Crystal, Space group, Case, Functional, Remark, Result, experiment
C15 MgCu2, -, under 10 GPa pressure, DFT-PBE, -, electronic density of states near the Fermi level (within about 0.2 eV) 0.405 states/eV per atom, -
4H-carborundum, No. 186, "(0001) plane strained biaxially by -2.4%, remaining dimensions unchanged", DFT-PBE, without LO-TO splitting, highest phonon wavenumber at q = 0 (without LO–TO splitting) 928 cm^-1, "unstrained SiC (3C (zinc blende), F-43m): highest zone-centre phonon = 797.5 cm⁻¹ (292 K, FTIR reflectance)"
rhombohedral Na2TaNbO6, No. 148, -, MACE-MPA-0+D3(BJ) (machine-learned potential), without LO-TO splitting, highest phonon wavenumber at q = 0 (without LO–TO splitting) 927 cm^-1, -
tetragonal HfZr7N8, No. 139, -, PET-OMat-S (machine-learned potential), -, Hill-averaged shear modulus G_H 129.9 GPa; Young's modulus (Voigt–Reuss–Hill average) 330.1 GPa; second-order elastic constant C11 489.4 GPa; second-order elastic constant C12 114.8 GPa; second-order elastic constant C13 115.2 GPa; second-order elastic constant C33 489.9 GPa, -